DFT results

tetragonal GeSiC2 (space group P-4m2), -0.75% equibiaxial strain in (001) by GW (G0W0 from LDA) => calculated lowest direct band-gap energy E_dir 2.718 eV
fluorite-type SrCl2 (space group Fm-3m) by HSE06@PBE => calculated lowest direct band-gap energy E_dir 6.844 eV; vs experiment: band gap = 7.5 eV (Cl K and L2)
half-Heusler TiCoSb by B3LYP => calculated lowest direct band-gap energy E_dir 2.910 eV
trigonal GaAlN2 (space group P3m1), -1.2% equibiaxial strain in (0001) by HSE06@PBE => calculated lowest direct band-gap energy E_dir 3.913 eV
ScAl3N4 (space group P3m1), at 8 GPa by GW (G0W0 from PBE) => calculated lowest direct band-gap energy E_dir 4.464 eV
trigonal Mg2ZnO3 (space group P-3m1), -1.2% equibiaxial strain in (0001) by GW (G0W0 from PBE) => calculated lowest direct band-gap energy E_dir 5.763 eV
Ge7Si (space group P3m1) by r2SCAN0 => calculated lowest direct band-gap energy E_dir 1.590 eV
8H-SiC (space group P63mc), +0.8% biaxial strain in the (0001) plane by GGA-PBE => calculated lowest direct band-gap energy E_dir 2.860 eV; vs experiment: unstrained SiC (3C, F-43m): smallest direct gap = 6.0 eV (298 K)
Ga4Al2P3Sb3 (space group P-4m2), +2.4% uniaxial strain along [110] by PW91 => calculated lowest direct band-gap energy E_dir 0.180 eV
orthorhombic Mg2ZnSe2S (space group Cmc21), constrained to the Mg2CdSe2S lattice by optB88-vdW => calculated lowest direct band-gap energy E_dir 2.109 eV
trigonal Zn6S4SeTe (space group P3m1) by GGA-PBE => calculated lowest direct band-gap energy E_dir 0.277 eV
rhombohedral Al2AsSb (space group R3m) by r2SCAN meta-GGA => calculated lowest direct band-gap energy E_dir 0.918 eV
trigonal HfSi3C4 (space group P3m1), 20 GPa by HSE06@PBE => calculated lowest direct band-gap energy E_dir 2.070 eV
monoclinic GeSiO4 (space group P21/c), uniaxial strain ε = +1% along [100] by HSE06@PBE => calculated lowest direct band-gap energy E_dir 4.658 eV
hexagonal diamond Si (space group P63/mmc) by GW (G0W0 from LDA) => calculated lowest direct band-gap energy E_dir 1.610 eV; vs experiment: Si (Fd-3m): smallest direct gap = 3.4 eV (298 K, at Γ)
rhombohedral Cs2Zn3ZrF12 (space group R-3m) by HSE06 hybrid DFT => calculated lowest direct band-gap energy E_dir 6.001 eV